Calculated properties

rev-vdW-DF2 run on Bi3TeBr (R3m) finished: volume per atom = 35.7 A^3/atom
r2SCAN+rVV10 run on CsCu3O2 (P-3m1) finished: volume per atom = 20.1 A^3/atom [experimental value: volume = 21.65 Å³/atom (diffraction)]
r2SCAN+rVV10 run on Li2SnBi (Fm-3m) finished: volume per atom = 21.6 A^3/atom
DFT-PBEsol run on PdPtCuGa (P4/nmm) finished: volume per atom = 13.7 A^3/atom
DFT-r2SCAN run on Ca2B6O11 (P2_1/c) finished: volume per atom = 9.7 A^3/atom
DFT-r2SCAN run on PaH2 (I4/mmm) finished: volume per atom = 11.3 A^3/atom
vdW-DF-cx run on NbSe2Br2 (P-1) finished: volume per atom = 25.6 A^3/atom [experimental value: volume = 26.08 Å³/atom (diffraction)]
DFT-r2SCAN run on LuB12 (Fm-3m) finished: volume per atom = 7.9 A^3/atom